DFT results

| Crystal | Space group | Case | Method | Remark | Result | measured |
|---|---|---|---|---|---|---|
| Mn2InP2 | Cmmm | on the lattice of Mn2InB2 | r2SCAN | - | lowest ω_opt(Γ) (< 0 if imaginary) -168.7 cm⁻¹ | - |
| Ga2AlBAs4 | P3m1 | - | GFN1-xTB (tight binding) | - | B_0 75 GPa | - |
| MgCd₂S₂Te | P3m1 | +4.5% biaxial strain in the (0001) plane, other dimensions held | SevenNet-l3i5 (machine-learned potential) | - | energy relative to the unstrained structure 33.08 meV atom⁻¹; mean in-plane stress (negative in compression) 3.774 GPa | - |
| argutite (GeO₂) | - | +0.8% uniaxial strain along [110] | PET-OMAD-S+D3(BJ) (machine-learned potential) | - | atomic volume 9.4 Å³/atom | unstrained GeO2 (P42/mnm): volume = 9.20 Å³/atom (diffraction) |
| SrZn₂TeO₆ | R3̄ | - | HSE06 | - | B_0 104 GPa | - |
| WCuSe2 | P63mc | - | HSE06 | - | atomic volume 18.1 Å³/atom | - |
| indium gallium oxide InGaO₃ | Cmc2₁ | - | HSE06+D3(BJ) | - | lowest ω_opt(Γ) (< 0 if imaginary) 73.45 cm⁻¹ | - |
| intermetallic Ni₃Ga | I4/mmm | - | SG4 | - | resistivity–mean free path product in the basal plane 10.25 10⁻¹⁶ Ω m²; ρλ figure of merit for c-axis transport 6.107 10⁻¹⁶ Ω m² | - |
| rhombohedral KNbO3 | R3m | - | r2SCAN+D3(BJ)-ATM | - | lowest ω_opt(Γ) (< 0 if imaginary) 187.6 cm⁻¹; average ε_∞ 4.931; polarization-averaged long-wavelength refractive index 2.221; n_e − n_o -0.091 | KNbO3 (Amm2): electronic permittivity = 4.69, refractive index = 2.23; KNbO3 (orthorhombic, Amm2): size of the birefringence = 0.1789 (single crystal, at 532 nm) |
| barium calcium arsenide BaCaAs₂ | P6̄m2 | -2% uniaxial strain along [1-100] | r2SCAN | - | energy relative to the unstrained structure 2.364 meV atom⁻¹; σ_uniaxial (tensile > 0) -1.183 GPa | - |
| cesium potassium indium oxide CsKIn₂O₂ | Cm | - | HSE06 | - | theoretical energy band gap 1.25 eV | - |
| SrAsPN₄ | Cc | - | r2SCAN | without LO-TO splitting | maximum zone-center phonon frequency (no LO-TO splitting) 1040 cm⁻¹ | - |
| W4Nb2C3Si3 | P3m1 | - | PBEsol | - | elastic tensor component C33 449.3 GPa; elastic tensor component C44 192.5 GPa; isotropic Poisson ratio (VRH) 0.304; polycrystalline longitudinal sound velocity 6.205 km s⁻¹; polycrystalline shear wave velocity 3.290 km s⁻¹; Θ_D (elastic) 468.7 K | - |
| intermetallic La₄Cd₃Ga | R3̄m | - | r2SCAN | - | heat of formation -0.43 eV per atom | - |
| intermetallic Ta₃TiW₄ | P4/mmm | - | PBEsol | - | theoretical energy band gap 0.00 eV | - |
| NaCuHgSnSSe3 | P1 | - | PBEsol | - | lowest ω_opt(Γ) (< 0 if imaginary) 30.16 cm⁻¹ | - |
| molybdenum vanadium selenide MoVSe₄ | P6̄m2 | - | r2SCAN+rVV10 | - | magnetic moment per atom 0.17 Bohr magnetons per atom | - |
| ZnScGaSe2STe | P1 | - | PBEsol | - | atomic volume 26.4 Å³/atom | - |
| BeNaAgSiSe₄ | I4̄ | - | r2SCAN | - | directionally averaged hole effective mass (harmonic mean) 1.257 m₀; maximum zone-centre vibrational frequency of the computational cell 487.9 cm⁻¹ | - |
| TiMo3 | Fm-3m | - | r2SCAN | without LO-TO splitting | maximum zone-center phonon frequency (no LO-TO splitting) 297 cm⁻¹ | - |
| Ag₂ZnGeS₄ | Pc | on the lattice of Ag2ZnSiS4 | PBEsol | doubtful | static dielectric constant 9.8 | - |
| Hg₃Al₃S₃IBr₂ | P31m | - | optB88-vdW | - | theoretical energy band gap 1.32 eV | - |
| CsRbNaIrCl₆ | F4̄3m | - | LDA | doubtful: it includes the strain energy of another functional's geometry | heat of formation -1.56 eV per atom | - |
| InSbSe₃ | Cmc2₁ | - | r2SCAN+D3(BJ) | - | theoretical minimum vertical band gap 1.149 eV | InSbSe3 (Pnma): band gap = 0.92 eV (optical measurement) |
| zirconium vanadium nickel silicide ZrVNiSi₃ | Amm2 | - | HSEsol | - | atomic volume 14.1 Å³/atom | - |
| intermetallic SrPt₂Ag₃ | P6/mmm | - | r2SCAN | - | heat of formation -0.33 eV per atom | - |
| KMgTeI | P3m1 | - | PET-OMAD-S (machine-learned potential) | without LO-TO splitting | maximum zone-center phonon frequency (no LO-TO splitting) 267 cm⁻¹ | - |
| aluminum arsenide AlAs | P4₂/mnm | -1.2% uniaxial strain along [110] | M11 | - | theoretical energy band gap 6.06 eV | unstrained AlAs (F-43m): band gap = 2.2 eV (0 K) |
| intermetallic NbV₂Mo | F4̄3m | - | r2SCAN | - | total EPC strength λ 0.982; electron mean free path λ (300 K) 2.926 nm | - |
| Na2AcLuSe4 | P2/m | - | r2SCAN+SOC | doubtful: it includes the strain energy of another functional's geometry | heat of formation -1.93 eV per atom | - |
| MgGeAsP | I2₁2₁2₁ | - | r2SCAN | - | CBM effective mass 0.40 m₀ | - |
| radium zirconium tin oxide Ra₂ZrSnO₆ | Fm3̄m | -1% biaxial strain in the (001) plane | r2SCAN | - | static dielectric constant 21.2 | - |